{"compound": "Cr3MnAl2", "space_group": "P4mm", "method": "r²SCAN", "formation energy [eV/atom]": -0.15}
{"compound": "CTGS (CTGS)", "method": "r²SCAN", "formation energy [eV/atom]": -2.91}
{"compound": "Ti8O13", "space_group": "R-3", "method": "HSE06", "formation energy [eV/atom]": -3.10}
{"compound": "Sr3Pd2", "space_group": "I4/mmm", "method": "r2SCAN+rVV10", "formation energy [eV/atom]": -0.43}
{"compound": "Ca3Ac2Sn4", "space_group": "P21/c", "method": "r²SCAN", "formation energy [eV/atom]": -0.89}
{"compound": "V8Ga", "space_group": "I4/mmm", "method": "r²SCAN", "formation energy [eV/atom]": -0.10}
{"compound": "TmRu", "space_group": "Pm-3m", "method": "r²SCAN", "formation energy [eV/atom]": -0.48}
{"compound": "Mg2HgO3", "space_group": "P-3m1", "method": "r²SCAN", "formation energy [eV/atom]": -2.00}
{"compound": "Ho6BeS5", "space_group": "C2/m", "method": "r²SCAN", "formation energy [eV/atom]": -1.91}
{"compound": "Ho3WB7", "space_group": "Cmcm", "method": "r²SCAN", "formation energy [eV/atom]": -0.68}
{"compound": "magnesium antimonate", "space_group": "P-31m", "measured": "MgSb2O6 (P42/mnm): formation enthalpy -1733 kJ/mol (at 298 K, from the Gibbs energy and entropy)", "method": "HSE06", "formation energy [eV/atom]": -1.72}
{"compound": "half-Heusler TiPtGe", "method": "r2SCAN+rVV10", "formation energy [eV/atom]": -0.96}
{"compound": "Au2InTe3", "space_group": "Cc", "method": "r2SCAN+rVV10", "formation energy [eV/atom]": -0.15}
{"compound": "HfSnO4", "space_group": "Cmmm", "method": "HSE06+D3", "formation energy [eV/atom]": -2.71}
{"compound": "SrZnBr4", "space_group": "I41/a", "method": "r²SCAN", "formation energy [eV/atom]": -1.72}
{"compound": "GdFeO3-type BiRhO3", "method": "r2SCAN+rVV10", "formation energy [eV/atom]": -1.14}